Calculated properties

We ran DFT-PBEsol on LiZn2GaMg (space group I-4m2) and found that its calculated band gap is 0.00 eV.
We ran HSE06+D3(BJ) on TiNb3S8 (space group R3m) and found that its calculated band gap is 0.00 eV.
We ran DSH on MgAs2 (space group I4122) (+5.4% shear strain between [110] and [001]) and found that its calculated band gap is 1.50 eV.
We ran r²SCAN+SOC on Zr3Ti3Sn2P (space group P-62m, No. 189) (lattice parameters set to Zr3Ti3Ge2P values) and found that its calculated band gap is 0.00 eV.
When CsMgAgO2 (space group Cmme, No. 67) is calculated with DFT-HSE06, the calculated band gap is 2.44 eV.
When ordered Al1.5In0.5SiS (space group C2, No. 5) is calculated with GW (G0W0@PBE), the calculated band gap is 1.79 eV.
When ordered Sc0.75Al0.25N (space group Pm-3m, No. 221) (under 15 GPa pressure) is calculated with QSGW, the calculated band gap is 1.36 eV.
When ZnGa2GeN4 (space group I-42m, No. 121) ((001) plane strained biaxially by +4.5%) is calculated with HSE03, the calculated band gap is 2.32 eV. Experiment gives unstrained ZnGa2GeN4 (alloy, P63mc) a band gap of 3.02 eV.
We ran optB88-vdW on CuAu-ordered Ga0.5Al0.5N (space group P-4m2, No. 115) (sheared by +3.38% between the [100] and [001] axes) and found that its calculated band gap is 2.64 eV.
When ordered Sn0.2Si0.3Ge0.5 (space group R3m, No. 160) (sheared by +2.25% between the [0001] and [1-100] axes) is calculated with r²SCAN+rVV10 (remark: doubtful: the gap is so narrow that the bands may be crossed or inverted), the calculated band gap is 0.02 eV.
When VPd2Pt (space group P4/mmm, No. 123) ((100) biaxial strain, ε∥ = -2.4%, ε⊥ = 0) is calculated with HISS, the calculated band gap is 0.00 eV.
We ran DFT-HSE06 on SrSiF6 (space group Fm-3m, No. 225) and found that its calculated band gap is 9.35 eV.
When Ti3InN (space group Pm-3m) (+4.5% uniaxial strain along [001], other dimensions held) is calculated with DFT-r2SCAN, the calculated band gap is 0.00 eV.
When monoclinic Ga2O3 ((100) plane strained biaxially by -1.2%) is calculated with B3PW91, the calculated band gap is 4.49 eV. Measurements on unstrained Ga2O3 (C2/m) find a band gap of 4.9 eV (bulk).
We ran optPBE-vdW on Dy2CuAu (space group Fm-3m, No. 225) (sheared by +4.5% between the [110] and [001] axes) and found that its calculated band gap is 0.00 eV.
When Hf3S3Se2Te (space group P3m1, No. 156) ((0001) plane strained biaxially by +2.25%) is calculated with r²SCAN+D3(BJ) (remark: doubtful: the gap is so narrow that the bands may be crossed or inverted), the calculated band gap is 0.08 eV.
We ran DFT-PBEsol on LiAgTa2Se6 (space group R3, No. 146) and found that its calculated band gap is 0.47 eV.
We ran AM05 on TiCuZnAl (space group F-43m, No. 216) (lattice parameters set to TiPdZnAl values) and found that its calculated band gap is 0.00 eV.
When SrNbSbO6 (space group Cm, No. 8) is calculated with DFT-HSE06, the calculated band gap is 4.67 eV.
When Ag2CdSiS4 (space group Pmn21, No. 31) ((010) plane strained biaxially by -1.2%) is calculated with DFT-HSE06, the calculated band gap is 2.25 eV. Measurements on unstrained Ag2CdSiS4 (Pmn21) find a band gap of 2.56 eV (powder, diffuse reflectance).
When Ge4Si3C (space group Pm, No. 6) ((100) plane strained biaxially by -3.6%) is calculated with SCAN, the calculated band gap is 0.00 eV.
When BiPO4 (space group Cmcm) is calculated with DD-RSH-CAM, the calculated band gap is 6.48 eV. Experiment gives BiPO4 (phase not stated) a band gap of 4.2 eV (approximate value).
We ran DD-r²SCANH on Rb2OsO2F4 (space group C2/m, No. 12) and found that its calculated band gap is 5.76 eV.
When MgTl2SiTe4 (space group I-42m) (-1.5% uniaxial strain along [100]) is calculated with DFT-HSE06, the calculated band gap is 1.14 eV.